PtCo3Ag3Cu (space group P-4m2) by OFR2 → density of electronic states g(E) within roughly 0.2 eV on either side of the Fermi level 0.742 states/eV per atom, degree of spin polarisation around E_F -62.09 %, largest on-site spin moment 1.853 μ_B
GaIn5As3Sb3 (space group Pmm2) by SevenNet-l3i5 (machine-learned potential) → minimum optical phonon frequency ω_min at the Γ point (imaginary modes negative) 32.06 1/cm
ordered Sr0.5Ca0.5PdO3 (space group #38), -1.6% uniaxial strain parallel to [010] by GGA-PBEsol → cell volume per atom 12 Å3/atom
LaRu2FeO6 (space group #146) by PET-OMat-S (machine-learned potential) → K_0 169 GPa
Ni2CuPb (space group #59) by PET-OMat-S (machine-learned potential) → G_VRH 32.82 GPa, VRH-averaged elastic modulus E 88.42 GPa, polycrystalline Poisson's ratio ν (Hill average) 0.347, isotropic aggregate V_P 3.530 km s⁻¹, S-wave velocity of the polycrystalline material 1.708 km s⁻¹, θ_D from elastic constants 235.3 K
LuCoF5 (space group C2/c) by HSE → theoretical density 5.405 g cm⁻³, mean nearest-neighbour distance 2.046 Å, lattice parameter a 8.914 Å, b lattice parameter 6.667 Å, c 7.445 Å, angle between the a and c axes of the conventional cell 114.0 deg
Hf4Ru3Zn (space group #123), pressure: 2 GPa by HSE → cell volume per atom 17 Å3/atom
SiS2 (space group C2/m) by PBEsol+D3(BJ) → computed smallest direct gap 0.958 eV
Sr2Si3 (space group #63), (001) in-plane biaxial strain of -1.2% by GGA-PBEsol (remark: doubtful) → density of electronic states g(E) within roughly 0.2 eV on either side of the Fermi level 0.514 states/eV per atom
Cd2InVAs4 (space group #82), (001) in-plane biaxial strain of +0.75% by r²SCAN → density of electronic states g(E) within roughly 0.2 eV on either side of the Fermi level 0.086 states/eV per atom, strain energy per atom 0.552 meV per atom, half-trace of the in-plane stress tensor (compression negative) 0.445 GPa
Ag4WO5 (space group #87), (001) in-plane biaxial strain of +1% by r²SCAN (remark: doubtful: the gap is so narrow that the bands may be crossed or inverted) → computed band-gap energy 0.1 eV
Gd2CN2O2 (space group #164), (0001)-plane biaxial strain: +1.5%, cell clamped out of plane by PBEsol+U → largest on-site spin moment 6.851 μ_B
B20 CrSi by MACE-MPA-0 (machine-learned potential) → cell volume per atom 13 Å3/atom [experimental value: volume = 12.33 Å³/atom (diffraction)]
Sr2Pd4As3Pb (space group P-4m2) by GGA-PBEsol → cell volume per atom 21 Å3/atom
MnPdS2 (space group #166) by PET-OMat-S (machine-learned potential) → minimum optical phonon frequency ω_min at the Γ point (imaginary modes negative) 72.64 1/cm
SnZrO3 (space group #99), -0.5% uniaxial strain parallel to [110] by r²SCAN → cell volume per atom 14 Å3/atom
Sr2TeBr2 (space group R-3m) by vdW-DF-cx → minimum optical phonon frequency ω_min at the Γ point (imaginary modes negative) 59.85 1/cm
ZrWCoSi2 (space group #119), (001) in-plane biaxial strain of -1.5% by MACE-MPA-0 (machine-learned potential) → strain energy per atom 4.275 meV per atom, half-trace of the in-plane stress tensor (compression negative) -2.982 GPa
In3P2Sb (space group #139), pressure: 2 GPa by r²SCAN → cell volume per atom 23 Å3/atom
LaYNi4Ga2 (space group #187) by GGA-PBEsol → ΔH_f -0.5 eV per atom
Fe2In (space group #164) by RPA@PBEsol (remark: doubtful: it includes the strain energy of another functional's geometry) → ΔH_f 0.1 eV per atom
Cu4P3S4 (space group #2), with the lattice vectors of Cu4P3Se4 by GGA-PBEsol → computed smallest direct gap 1.020 eV
Sr2Ca2AsBiO (space group #107) by HSE06+BSE → median energy of optical transitions 3.521 eV
HfZr2VN4 (space group #8) by r²SCAN → cell volume per atom 11 Å3/atom
ordered In0.5Ga0.5B2As3 (space group #8), -3% [001] uniaxial strain, lateral dimensions fixed by HSE → computed smallest direct gap 0.964 eV, strain energy per atom 11.44 meV per atom, longitudinal stress in uniaxial tension (+) or compression (−) -7.965 GPa
BaVF6 (space group R-3) by r²SCAN (remark: doubtful) → hole conductivity effective mass (directional harmonic mean) 7.852 m_e
ordered Mg0.875Zn0.125 (space group #187), -0.5% uniaxial strain parallel to [1-100] by HSE → computed band-gap energy 0.0 eV
Mg5Mn2Se3Te4 (space group #160) by r²SCAN → cell volume per atom 30 Å3/atom
MgMnRh2 (space group #166) by r²SCAN → magnetic moment per atom 0.0 μB per atom
KAuCdSe2 (space group P2/c) by PET-MAD-S 1.6 (machine-learned potential) → K_0 22 GPa
delafossite LaCuO2 (space group R-3m), +3% biaxial strain in the (11-20) plane, other dimensions held by r²SCAN → computed band-gap energy 2.8 eV
O3-NaScO2 (space group #166), applied [0001]–[1-100] shear of +6.75% by DD-RSH-CAM → strong-absorption edge at α = 10 × 10⁴ cm⁻¹ 8.372 eV, power reflection coefficient at 589 nm 7.277 %, n at 589 nm 1.739, optical extinction coefficient at a wavelength of 589 nm 0.000, n at 193 nm 1.959, optical extinction coefficient at a wavelength of 193 nm 0.000